Simulation summary

We ran MGGAC on Zn2SiO4-III (Pnma) (+1% biaxial strain in the (010) plane) and found that its calculated minimum direct energy gap is 3.607 eV. As measured, unstrained Zn2SiO4 (willemite, R-3) has a band gap of 5.4 eV.
We ran SCAN on Rb2TeBr4I2 (C2/m) and found that its calculated minimum direct energy gap is 2.182 eV.
When Ti2Si3C5 (R3m) is calculated with r²SCAN, the calculated minimum direct energy gap is 1.682 eV.
When Sc2S3 (C2/m) (uniaxial strain ∥ [010]: -0.75%) is calculated with DD-r2SCANH, the calculated minimum direct energy gap is 2.511 eV. In experiments on Sc2S3 (Fddd), the optical gap is 2.53 eV (at an unstated temperature, by diffuse reflectance, on a powder).